DFT results

With PBE, we obtain for the point defect Al_Co[0] in Al1 Co2 Nb1 in P4/mmm (32 atoms/cell) a N(E) within ~0.4 eV of EF of 0.723 states/eV per atom.

With PET-OMat-S (machine-learned potential), we obtain for Co1 Fe1 Ni1 Pt1 in P4mm a softest optical mode frequency at q = 0 (negative if unstable) of 105.3 cm-1.

With SevenNet-0 (machine-learned potential), we obtain for the point defect V_Ga[0] in L10 TiGa (32-atom host supercell, Ga-rich regime) an E_f of 2.24 eV.

Calculations on the point defect Te_I in γ-cuprous iodide (substituted fraction x = 1/16) with LDA (remark: doubtful: it includes the strain energy of another functional's geometry) yield a substitutional energy of 0.90 eV.

With rev-vdW-DF2, we obtain for the point defect Ga_Sn in Hf1 S2 Se2 Sn1 in P3m1 (substituted fraction x = 1/4) a unit-cell parameter a of 3.686 angstrom, a c lattice constant of 12.24 angstrom, an average of the 6 shortest interatomic distances from the doping site of 2.619 angstrom and a lattice volume change on a per-atom basis of -1.740 %.

Calculations on the point defect Zr_Hf in Ge1 Hf2 in I4/mcm (25% Zr doping) with PBE yield a N(E) within ~0.4 eV of EF of 0.461 states/eV per atom.

With PBE, we obtain for Cu2 Mg1 O3 in Pmmn a unit-cell parameter a of 4.066 angstrom, a lattice parameter b of 9.508 angstrom, a c lattice constant of 3.244 angstrom, a mass density of 5.279 g/cm³, an avg. NN distance rNN of 1.948 angstrom and a separation of the closest pair of atoms of 1.912 angstrom. Experimentally, Cu2 Mg1 O3 (Pmmn) has a = 4, b = 9.35, c = 3.19 Å (diffraction, on the paper's own axes).

With SCAN, we obtain for HfRhGe in P-62m (remark: doubtful: it includes the strain energy of another functional's geometry) a formation energy per atom of -1.01 eV atom⁻¹.

With r2SCAN, we obtain for B6 N5 P1 in P31m (remark: doubtful: it includes the strain energy of another functional's geometry) a ΔH_mix relative to BN (P63mc) and BP (P63mc) of 339.9 meV per atom.

With r2SCAN, we obtain for the point defect V_Ge[0] in Ge2 Mo1 Si2 W1 in Cmmm (36 atoms/cell) a N(E) within ~0.4 eV of EF of 0.294 states/eV per atom.

With PBE, we obtain for the (100) surface of PtPdSi in I-4m2 (10.1 Å film) a N(E) within ~0.2 eV of EF of 0.378 states/eV per atom.

Calculations on a freestanding sheet of Janus PtSSe in P3m1 (layer number N = 1) with PET-OMat-S (machine-learned potential) (remark: doubtful: it includes the strain energy of another functional's geometry) yield a formation energy per atom of -0.37 eV atom⁻¹.

With r2SCAN+D3(BJ), we obtain for a freestanding sheet of Ga1 In1 S1 Se1 in P63mc (4 monolayers) (remark: doubtful) a VBM depth below vacuum of 5.74 eV.

With PBEsol, we obtain for the (11-20) surface of AlGaO3 in R3c (7.3 Å film) a surface energy per unit area of 1.78 J m-2.

With PBE+D3(BJ), we obtain for As4P3I3 in Cm a formation energy per atom of 0.15 eV atom⁻¹.

With PBEsol, we obtain for Al6 As4 P1 Sb1 in C222 a cell volume per atom of 23.4 Å^3/atom.

With PBEsol, we obtain for alpha-magnesium hydride a bulk modulus B of 52 GPa. Experimentally, MgH2 (P42/mnm) has a bulk modulus of 45 GPa (TiO2 type).

With PBE, we obtain for a neutral N interstitial in W2MoGe2Si4 in Cm (27-atom cell, from the pure elements) an E_f of 2.59 eV.

Calculations on a (010) surface slab of Co1 Fe2 (parent-cubic {110} orientation, thickness of about 8 Å, with replacement of the outermost iron by ruthenium) with PBEsol yield a vacuum work function of 5.08 eV.

With MS2, we obtain for a (001)-oriented surface of Si4 Ti1 V1 in P2/c (film 11.5 angstroms in thickness) a vacuum work function of 4.76 eV.

Calculations on the point defect In_Ge (site 2 of 2) in ordered Ge0.75Si0.25O2 in Cmmm (substituted fraction x = 1/6) with PBEsol (remark: doubtful) yield a net spin magnetisation per cell of 0.106 μ_B and a maximum site-projected spin moment of 0.007 μ_B.

With PBEsol, we obtain for a (010)-oriented surface of Mo3 V1 in Cmmm (film 8.8 angstroms in thickness) a N(E) within ~0.2 eV of EF of 0.874 states/eV per atom.

With PBE, we obtain for a (100)-oriented surface of Sn1 Te1 Zr1 in P4/nmm (film 8.2 angstroms in thickness) a vacuum work function of 4.34 eV.

With PBE0@PBE, we obtain for a (110)-oriented surface of La1 N1 O4 in I41/amd (film 10.0 angstroms in thickness) a VBM depth below vacuum of 7.86 eV.

With LDA, we obtain for a (11-20)-oriented surface of Mo1 N2 Ti1 in P-6m2 (film 4.3 angstroms in thickness) a N(E) within ~0.2 eV of EF of 0.701 states/eV per atom.

Calculations on Al1 Ga4 In3 Sb8 in Cm with revPBE yield a calculated energy gap of 0.00 eV.

Calculations on a (10-10)-oriented surface of delta-Ni2Al3 (film 10.5 angstroms in thickness) with PBE yield a N(E) within ~0.2 eV of EF of 0.431 states/eV per atom.

Calculations on the point defect Si_C[0] (site 3 of 3) in ordered Sn0.2Si0.8C in I-4m2 (50 atoms/cell) with HSEsol yield a calculated widest gap in the density of states around EF of 1.234 eV and a calculated HOMO-LUMO energy gap ΔEHL of 1.234 eV.

With PBEsol, we obtain for a (11-20)-oriented surface of Al1 B1 N2 in R3m (film 8.5 angstroms in thickness) an electron affinity of 2.67 eV.

With PBEsol, we obtain for the (100) surface of In3Ga2As5 in Imm2 (4.2 Å film) a surface energy per unit area of 0.49 J m-2.

Calculations on the point defect Fe_V in Cu3Au-type VPt3 (substituted fraction x = 1/8) with PBE yield a N(E) within ~0.4 eV of EF of 1.091 states/eV per atom, a spin polarization P close to the Fermi level of 43.56 %, a net spin magnetisation per cell of 12.76 μ_B and a maximum site-projected spin moment of 3.332 μ_B.

Calculations on the point defect V_Mn[0] in Mn1 O6 Sn1 Ti2 in R3 (40 atoms/cell) with PBEsol yield an average outward breathing displacement of the defect's nearest neighbours of 0.187 angstrom and a max. displacement of host atoms of 0.431 angstrom.